* Ga2NP in #187: r²SCAN (remark: doubtful: it includes the strain energy of another functional's geometry) formation energy 0.37 eV/atom
* Ni2ZrSb in #194: LDA (remark: doubtful: it includes the strain energy of another functional's geometry) formation energy -0.65 eV/atom
* PtGe2 (platinum digermanide) in #191: PBE formation energy 0.24 eV/atom
* Au2Ba in #191: PBEsol formation energy -0.68 eV/atom
* Zr2GeO6 in I4/mmm: SCAN (remark: doubtful: it includes the strain energy of another functional's geometry) formation energy -2.83 eV/atom
* Cu2LaSi in #166: PW91 formation energy -0.39 eV/atom
* Ag3Cu3Sn2 in Pmm2: PBE (remark: doubtful: it includes the strain energy of another functional's geometry) formation energy 0.07 eV/atom
* PdCoGe in #156: r²SCAN (remark: doubtful: it includes the strain energy of another functional's geometry) formation energy 0.08 eV/atom
* AlSi2O6 in #21: PBEsol formation energy -2.61 eV/atom
* ordered Hf0.25Zr0.5Ti0.25Se2 in #38: PBE formation energy -1.17 eV/atom
* rock-salt scandium antimonide in #225: PBEsol formation energy -0.99 eV/atom; vs observed: formation enthalpy -224 kJ/mol (298 K, direct synthesis calorimetry)
* HfZrN2 in Pmmn: r²SCAN (remark: doubtful: it includes the strain energy of another functional's geometry) formation energy -1.96 eV/atom
* delta-TaN in Fm-3m: PBE (remark: doubtful: it includes the strain energy of another functional's geometry) formation energy -0.82 eV/atom; vs observed: TaN (hexagonal): formation enthalpy -251 kJ/mol (298 K)
* cristobalite-like germanium diselenide in #122: PET-OMAD-S (machine-learned potential) (remark: doubtful: it includes the strain energy of another functional's geometry) formation energy -0.22 eV/atom; vs observed: GeSe2 (phase not stated): formation enthalpy -93.2 kJ/mol (298.15 K)
* TiZr2SiO8 in #65: r²SCAN formation energy -3.26 eV/atom
* K2CoSi2O6 in C2221: PBE+U formation energy -2.65 eV/atom
* Cu19Au7Fe2 in #99: PBE formation energy -0.02 eV/atom
* VGaPb2O6 in #25: RPBE (remark: doubtful: it includes the strain energy of another functional's geometry) formation energy -1.62 eV/atom
* LiBiCl6 in R-3: PBEsol formation energy -0.84 eV/atom
* ZnHgSeTe in Pmm2: PET-OMat-S (machine-learned potential) formation energy -0.36 eV/atom
* Ga9ScLa2 in #164: PET-OMAD-S (machine-learned potential) formation energy -0.48 eV/atom
* Mn3RuSe8 in #148: PBEsol (remark: doubtful) formation energy -0.39 eV/atom
* ordered ReSe1.5Te0.5, freestanding sheet: PET-OMAD-S (machine-learned potential) formation energy -0.13 eV/atom
* SnPbSeTe in R3m: rVV10 formation energy -0.43 eV/atom
* cubic rubidium lead bromide: PBEsol formation energy -1.35 eV/atom
* BSbO4 in #141: r²SCAN formation energy -1.79 eV/atom
* SnSSe, freestanding sheet: PBEsol (remark: doubtful: it includes the strain energy of another functional's geometry) formation energy -0.38 eV/atom
* Cs2Ge2Cl5Br in Cmmm: LDA (remark: doubtful: it includes the strain energy of another functional's geometry) formation energy -1.67 eV/atom
* ReAsF in P-6m2: optB86b-vdW formation energy -0.18 eV/atom
* Al7CuRu8 in #139: r²SCAN formation energy -0.58 eV/atom
* BiPt4Li2AsO8 in #99: SevenNet-0 (machine-learned potential) formation energy -0.98 eV/atom
* ordered In0.6Al0.4Sb in #44: SevenNet-0 (machine-learned potential) formation energy -0.14 eV/atom